1. Cr3Si-type AlNb3, uniaxial strain ∥ [001]: -1.5%, transverse dimensions constant: HISS (remark: doubtful: the cell isn't fully relaxed) calculated band gap Eg 0.00 eV; vs experimental value: unstrained AlNb3 (Pm-3n): band gap 0 eV (a metal, no gap)
2. Ir4Cr4Mn [Imm2]: MACE-MPA-0 (machine-learned potential) (remark: not the ground state; without LO-TO splitting) maximum zone-center phonon frequency (no LO-TO splitting) 202 cm^-1
3. Sn3Co8Cu4Si [R-3m], external pressure of 2 GPa: r²SCAN mean density of states in a window of roughly ±0.4 eV centred on EF 0.910 states/eV per atom, spin polarization P close to the Fermi level -52.98 %, largest atomic spin magnetic moment 1.124 Bohr magnetons
4. Zr2Mo2S5Te3 [P3m1]: r²SCAN+rVV10 c33 46.93 GPa, c44 9.55 GPa, Poisson's ratio (Hill) 0.328
5. Al2Ga4InSb7 [R3m]: MS-B86bl (remark: doubtful: it includes the strain energy of another functional's geometry) E_f -0.13 eV atom⁻¹
6. AlAuSc2 [P4/mmm]: vdW-DF3-opt1 volume per atom 19.2 A^3/atom
7. Rh [R-3m], external pressure of 6 GPa: PBEsol volume per atom 13.3 A^3/atom; vs experimental value: Rh (Fm-3m) at ambient pressure: volume 13.75 Å³/atom (diffraction)
8. Cd3Zn3Se5Te [P3m1], +1.6% biaxial strain in the (0001) plane, other dimensions held: GLLB-SC conduction-band effective mass 0.10 m₀
9. C3H6N8O [P21/c], at 2 GPa: r²SCANh calculated minimum vertical band gap 4.009 eV
10. C12H12N2Te2 [P-1], external pressure of 6 GPa: r²SCAN+D3(BJ)-ATM (remark: doubtful: the cell isn't fully relaxed) volume per atom 9.0 A^3/atom; vs experimental value: C12H12N2Te2 (P-1) at ambient pressure: volume 11.63 Å³/atom (93 K, diffraction)
11. Au3Co3Fe [Cm]: HSE06 (remark: doubtful: it includes the strain energy of another functional's geometry) E_f -0.01 eV atom⁻¹
12. NaAg2ScCl6 [R3]: PBEsol calculated density 3.561 g cm⁻³, mean nearest-neighbour (NN) spacing 2.533 angstrom, lattice parameter a 6.677 angstrom, unit-cell parameter c 17.99 angstrom, average nearest-neighbor distance at the 6-coordinate Sc site 2.485 angstrom
13. WV2O6 [P42/mnm], -1.5% uniaxial strain along [100]: PBEsol volume per atom 10.2 A^3/atom; vs experimental value: unstrained WV2O6 (P42/mnm): volume 10.54 Å³/atom (diffraction)
14. AuCa2O2Cl [R-3m], biaxially strained by +2% in the (0001) plane: HSE06 calculated minimum vertical band gap 4.116 eV, strain energy 5.925 meV atom⁻¹, mean in-plane stress σ∥ (positive = tensile) 2.430 GPa
15. cubic VSrO3 [Pm-3m]: r²SCAN+rVV10 E_f -3.10 eV atom⁻¹
16. Ag3PS4 [Pmn21], uniaxial strain ∥ [010]: -3.6%, transverse dimensions constant: GLLB-SC conduction-band effective mass 0.26 m₀
17. K2HgSiTe4 [I-42m], +1.5% uniaxial strain along [001], other dimensions held: HSE06 conduction-band effective mass 0.36 m₀
18. CuAl2-type Sn2Fe, +1.5% shear deformation between [100] and [001]: r²SCAN calculated band gap Eg 0.00 eV
19. FePt3Pd12 [P4/mmm], at 10 GPa: PBEsol lattice parameter a 3.815 angstrom, unit-cell parameter c 15.27 angstrom, calculated density 14.33 g cm⁻³, mean nearest-neighbour (NN) spacing 2.676 angstrom, shortest bond length from Pd to its first coordination sphere 2.640 angstrom, first-shell Pd bond distance (max.) 2.741 angstrom
20. ZrSi4C5 [R3m]: MACE-MPA-0 (machine-learned potential) volume per atom 11.7 A^3/atom
21. Zn2Hg4S3Te3 [P3m1], external pressure of 3 GPa: r²SCAN lattice parameter a 4.236 angstrom, unit-cell parameter c 20.79 angstrom, calculated density 7.259 g cm⁻³, mean nearest-neighbour (NN) spacing 2.481 angstrom, shortest bond length from S to its first coordination sphere 2.285 angstrom, first-shell S bond distance (max.) 2.580 angstrom
22. C2HgN2Se2 [C2/m], external pressure of 2 GPa: r²SCAN+D3(BJ) volume per atom 19.3 A^3/atom
23. ZrIr7 [Fm-3m]: MS2 (remark: doubtful: it includes the strain energy of another functional's geometry) E_f -0.33 eV atom⁻¹
24. Ba3SrGe2O6 [P-3m1], -1% biaxial strain in the (10-10) plane: rMS-RPBEl (remark: doubtful) conduction-band effective mass 1.26 m₀